Calculated properties

Q: What does r²SCAN0 give for MnS (space group I-4m2)?
A: The volume is 22.3 Å³/atom.
Measurements on MnS (F-43m) find a volume of 21.95 Å³/atom (diffraction).

Task: estimate the BEEF-vdW result for Pd2PtSe6 (space group R-3, rhombohedral).
Answer: volume 21.6 Å³/atom

Task: estimate the PET-OMat-S (machine-learned potential) result for NaAg4I5 (space group I4/mmm).
Answer: volume 30.0 Å³/atom

Task: estimate the DFT-r2SCAN result for AuCuSn (space group Imm2, orthorhombic).
Answer: volume 19.3 Å³/atom

Q: What does PET-OMAD-S (machine-learned potential) give for AlInSb2 (space group P-4m2, tetragonal)?
A: The volume is 31.7 Å³/atom.

Task: estimate the PET-OMat-S (machine-learned potential) result for Ba2LiNS (space group P4/mmm, tetragonal).
Answer: volume 24.7 Å³/atom

Task: estimate the DFT-r2SCAN result for CoSiV (space group F-43m, cubic).
Answer: volume 13.0 Å³/atom
When CoSiV (Pnma) is measured, the volume is 12.23 Å³/atom (293 K, diffraction).

Task: estimate the vdW-DF2 result for InIr2Sc (space group P4/mmm, tetragonal).
Answer: volume 18.1 Å³/atom